Calculated properties

- Zr2GeSiO8 (#82), -3.6% [001] uniaxial strain, lateral dimensions fixed: LDA theoretical minimum direct band gap 4.177 eV
- GeBi2Sb2Te7 (#164), (0001) in-plane biaxial strain of +3%: HSE06@PBE (remark: doubtful: the step to a band edge, which was taken from another method's bands, may not hold here) theoretical minimum direct band gap 0.312 eV
- BaGa2As2 (P21/c), -3% biaxial strain in the (010) plane: HSE06@PBE theoretical minimum direct band gap 1.872 eV
- In2Ga3P2As3 (#44), under 1 GPa pressure: r²SCAN theoretical minimum direct band gap 0.866 eV
- InPO4 (#62), uniaxially strained by -2.4% along [010]: PBEsol theoretical minimum direct band gap 3.156 eV
- CsCaI2Br (#47), (001)-plane biaxial strain: +2%, cell clamped out of plane: HSE06@PBE theoretical minimum direct band gap 4.717 eV
- CdInAlO4 (#160), +2% [0001] uniaxial strain, lateral dimensions fixed: PBE+D3 theoretical minimum direct band gap 0.898 eV
- BaCaTi2O6 (#38): PBE+U theoretical minimum direct band gap 2.908 eV
- LiInSeTe (#24): PBE theoretical minimum direct band gap 1.435 eV
- MoSeTe (P-3m1), +2.4% biaxial strain in the (0001) plane, other dimensions held: PBE0@PBE theoretical minimum direct band gap 2.215 eV
- Rb2TaNbO6 (#123): r2SCAN+rVV10 theoretical minimum direct band gap 2.214 eV
- SnCdSe2 (P3m1), on the lattice of PbCdSe2: PBE theoretical minimum direct band gap 1.355 eV
- In2GaAlO6 (#146): PBE+D3 theoretical minimum direct band gap 2.079 eV
- OsSnSe (#31), at the lattice parameters of OsSnS: HSE06@PBE theoretical minimum direct band gap 1.559 eV
- CuAlCl4 (#65), under 6 GPa pressure: HSE06 theoretical minimum direct band gap 3.356 eV [lab value: CuAlCl4 (P-42c) at ambient pressure: optical gap = 4.3 eV (powder, diffuse reflectance edge)]
- ScYN2 (#5): r2SCANh theoretical minimum direct band gap 1.580 eV
- SnSi5C6 (P3m1), +2.4% uniaxial strain along [0001], other dimensions held: PBE theoretical minimum direct band gap 2.035 eV
- As4S4TeSe (#44): HSE06@PBE theoretical minimum direct band gap 2.249 eV
- In2AlGaP3As (#25), under 2 GPa pressure: HSE06@PBE theoretical minimum direct band gap 1.735 eV
- Hf3ZrSe8, isolated sheet, +1.5% uniaxial strain along the shortest lattice vector: HSE03 theoretical minimum direct band gap 1.095 eV
- Cs2RbAsBr6 (Fm-3m), +1.5% biaxial strain in the (001) plane: PBE theoretical minimum direct band gap 2.881 eV
- wurtzite MgO, at the lattice parameters of ZnO: PBE theoretical minimum direct band gap 3.380 eV [lab value: unstrained MgO (Fm-3m): band gap = 7.6 eV]
- Nb2O5 (#10), -3% [010] uniaxial strain, lateral dimensions fixed: HSE06@PBE theoretical minimum direct band gap 4.555 eV [lab value: unstrained Nb2O5 (orthorhombic, Pbam): band gap = 3.5 eV]
- ZnCdO2 (Cm): PBE (remark: doubtful: the gap is so narrow that the bands may be crossed or inverted) theoretical minimum direct band gap 0.092 eV
- AlGa2As3 (#156): HSE06@PBE theoretical minimum direct band gap 1.534 eV
- Li3Cl2Br (#187): PBE theoretical minimum direct band gap 4.626 eV
- GeSn4S2Te3 (#107), under 1 GPa pressure: HSE06 theoretical minimum direct band gap 0.306 eV
- MgZnSi2O6 (#146), uniaxially strained by -3.6% along [11-20]: PBE+D3(BJ) theoretical minimum direct band gap 4.807 eV
- Cs2NaI3 (#164): HSE06@PBE theoretical minimum direct band gap 4.589 eV
- Ga2Al3P3As2 (#160), (0001) in-plane biaxial strain of -0.75%: PBEsol+D3 theoretical minimum direct band gap 1.337 eV
- thortveitite-type Cd2As2O7: HSE06@PBE theoretical minimum direct band gap 3.625 eV
- HfSnS2Se2 (Pm), +2.4% biaxial strain in the (100) plane: vdW-DF (remark: doubtful: the gap is so narrow that the bands may be crossed or inverted) theoretical minimum direct band gap 0.411 eV